{"formula": "AlBH4", "sg": "F-43m, no. 216", "xc": "r²SCAN+rVV10", "volume [A^3/atom]": 11.1}
{"formula": "Sr4Sb6O19", "sg": "Pn-3, no. 201", "xc": "r2SCAN", "volume [A^3/atom]": 14.5}
{"formula": "Mg4As2O", "sg": "I4/mmm, no. 139", "xc": "r²SCAN+rVV10", "volume [A^3/atom]": 16.3}
{"formula": "Co2Ni2Pt", "sg": "I4/mmm, no. 139", "xc": "r2SCAN", "volume [A^3/atom]": 11.8}
{"formula": "CsRuIr2As3", "sg": "C2/m, no. 12", "xc": "r2SCAN", "volume [A^3/atom]": 26.3}
{"formula": "Rh2IrS4", "sg": "C2/m, no. 12", "xc": "r²SCAN+rVV10", "volume [A^3/atom]": 15.9}
{"formula": "ScW2N4", "sg": "P-3m1, no. 164", "xc": "r2SCAN", "volume [A^3/atom]": 11.3}
{"formula": "Pt3Au", "sg": "P-3m1, no. 164", "xc": "r2SCAN", "volume [A^3/atom]": 15.8}
{"formula": "Sc2Hf5Ta3C10", "sg": "R-3m, no. 166", "xc": "r2SCAN", "volume [A^3/atom]": 12.0}
{"formula": "Ni31FeO32", "sg": "Pm-3m, no. 221", "xc": "r²SCAN+U", "volume [A^3/atom]": 9.2}
{"formula": "Zr3Si2As4", "sg": "Pmm2, no. 25", "xc": "r2SCAN", "volume [A^3/atom]": 18.4}
{"formula": "Sr2La2Cu3O10", "sg": "I4/mmm", "xc": "r2SCAN", "volume [A^3/atom]": 12.0}
{"formula": "Ni3Au2Al4", "sg": "I4/mmm, no. 139", "xc": "r2SCAN", "volume [A^3/atom]": 13.3}
{"formula": "cubic V3Si", "xc": "r2SCAN", "volume [A^3/atom]": 12.8, "measured": "volume = 13.03 Å³/atom (diffraction)"}
{"formula": "anti-Ruddlesden-Popper Sr4Sb2O", "xc": "r²SCAN+rVV10", "volume [A^3/atom]": 30.3}
{"formula": "CaYAlO4", "sg": "Aem2, no. 39", "xc": "r2SCAN", "volume [A^3/atom]": 11.2}
{"formula": "MgHgSe2", "sg": "R-3m", "xc": "r²SCAN+rVV10", "volume [A^3/atom]": 27.6}
{"formula": "In2GaN3", "sg": "Pna2_1, no. 33", "xc": "r2SCAN", "volume [A^3/atom]": 14.0}
{"formula": "HfNb3Se2", "sg": "P4mm, no. 99", "xc": "r²SCAN+rVV10", "volume [A^3/atom]": 19.6}
{"formula": "Ca2Zr4Ta4C9", "sg": "R-3m", "xc": "r2SCAN", "volume [A^3/atom]": 13.4}
{"formula": "Sn3Ge5O12", "sg": "R-3", "xc": "r2SCAN", "volume [A^3/atom]": 15.0}
{"formula": "CsPd2Te3", "sg": "R-3m", "xc": "r2SCAN", "volume [A^3/atom]": 33.8}
{"formula": "Ir9O", "sg": "Pmmn, no. 59", "xc": "r2SCAN", "volume [A^3/atom]": 14.4}
{"formula": "NaPb2NdTi4O12", "sg": "Pm, no. 6", "xc": "r2SCAN", "volume [A^3/atom]": 12.0}
{"formula": "LiBiOTe", "sg": "P4/nmm, no. 129", "xc": "HSE06", "volume [A^3/atom]": 20.1}
{"formula": "Ba24Mo7SeO48", "sg": "P-1, no. 2", "xc": "r²SCANh", "volume [A^3/atom]": 16.6}
{"formula": "KLaFe4Co2", "sg": "Amm2, no. 38", "xc": "r2SCAN", "volume [A^3/atom]": 18.7}
{"formula": "SrNdON", "sg": "P4/nmm, no. 129", "xc": "r2SCAN", "volume [A^3/atom]": 17.2}
{"formula": "CoRuAlSi", "sg": "Pmma, no. 51", "xc": "r2SCAN", "volume [A^3/atom]": 11.8}
{"formula": "Ba7W5O21", "sg": "P-3m1, no. 164", "xc": "r²SCAN+rVV10", "volume [A^3/atom]": 13.9}
{"formula": "GaS", "sg": "C2/m", "xc": "r2SCAN", "volume [A^3/atom]": 23.0, "measured": "GaS (P63/mmc): volume = 21.57 Å³/atom (diffraction)"}
{"formula": "scheelite ThGeO4", "xc": "HSE06", "volume [A^3/atom]": 12.7, "measured": "ThGeO4 (I41/amd): volume = 14.24 Å³/atom (diffraction)"}